Within HSE06@PBE, LiNbO3-type lithium tantalate is found to have a calculated band gap of 5.66 eV. As measured, it has a band gap of 4.53 eV (powder, diffuse reflectance).

monoclinic Sn4STe3 (Pm, monoclinic) was studied in optB88-vdW (remark: doubtful: the k-points may have missed a band edge, or a crossing of bands), where its calculated band gap equals 0.24 eV.

Within rev-vdW-DF2, ZrTiNbN3 (P3m1) is found to have a calculated band gap of 0.00 eV.

3C-silicon carbide (F-43m, cubic) was studied in PBE+D3(BJ), where its calculated band gap equals 1.35 eV. When SiC (F-43m) is measured, the band gap is 2.4 eV (beta).

Within HSE06@PBE, SnZrSe4 (I-4) (+2% biaxial strain in the (001) plane) is found to have a calculated band gap of 1.93 eV.

A freestanding sheet of WRe2S6 was studied in DFT (PBE), where its calculated band gap equals 0.00 eV.

Within r2SCAN meta-GGA, Cs2NaNiF6 (Fm-3m) is found to have a calculated band gap of 0.00 eV.

Within HSE06@PBE, tetragonal HfZrGe2O8 (I-4, tetragonal) ((100) plane strained biaxially by +2%) is found to have a calculated band gap of 5.65 eV.

marcasite FeS2 (Pnnm) (-1.6% uniaxial strain along [001]) was studied in GW (G0W0@PBE) (remark: doubtful: the k-points may have missed a band edge, or a crossing of bands), where its calculated band gap equals 0.80 eV.

tetragonal Zr4CAs4 (I4/mmm, tetragonal) was studied in HSE06+D3(BJ), where its calculated band gap equals 0.00 eV.

Zn4TeSe3 (P-43m) was studied in DFT (PBEsol), where its calculated band gap equals 0.99 eV.

Within HSE06 hybrid DFT, trigonal Ge2SbInSe5 (P3m1, trigonal) is found to have a calculated band gap of 0.17 eV.

Within PBE0@PBE, β-silicon nitride (P63/m before relaxation) is found to have a calculated band gap of 6.49 eV. Experiment gives Si3N4 (amorphous) a band gap of 5.0 eV (approximate value).

Within HSE06 hybrid DFT, cubic NaScHfTiO6 (F-43m, cubic) is found to have a calculated band gap of 2.45 eV.

orthorhombic InGa2As2Sb (Imm2, orthorhombic) was studied in r2SCAN meta-GGA (remark: doubtful: so small a gap may close between the k-points), where its calculated band gap equals 0.02 eV.

cassiterite (tin dioxide) ((001) plane strained biaxially by -1.6%) was studied in HSE06@PBE, where its calculated band gap equals 3.03 eV. Experiment gives unstrained SnO2 (tetragonal, P42/mnm) a band gap of 3.6 eV.

rhombohedral InGaMgO4 (R3m, rhombohedral) ((0001) plane strained biaxially by -3%) was studied in DFT (PBEsol), where its calculated band gap equals 2.23 eV.

Within r2SCAN+D3(BJ), Sn2SSe3 (P-6m2) (on the lattice of W2SSe3) is found to have a calculated band gap of 0.00 eV.

Within DFT (PBE), rhombohedral Ga4AlP5 (R3m, rhombohedral) (at the lattice parameters of In4AlP5) is found to have a calculated band gap of 0.31 eV.

Within RPBE, rhombohedral TaVC2 (R-3m, rhombohedral) is found to have a calculated band gap of 0.00 eV.

rhombohedral Mg2GeSiO6 (R3, rhombohedral) was studied in DFT (PBEsol), where its calculated band gap equals 4.66 eV.

Within HSE06@PBE, paraelectric hexagonal YGaO3 (pressurized to 3 GPa) is found to have a calculated band gap of 4.44 eV.

monoclinic MgZn5O6 (Cm, monoclinic) ((001) plane strained biaxially by -2.25%) was studied in r2SCAN+D3(BJ), where its calculated band gap equals 1.52 eV.

BaAl2ZrO6 (R32) was studied in DFT (PBE), where its calculated band gap equals 3.08 eV.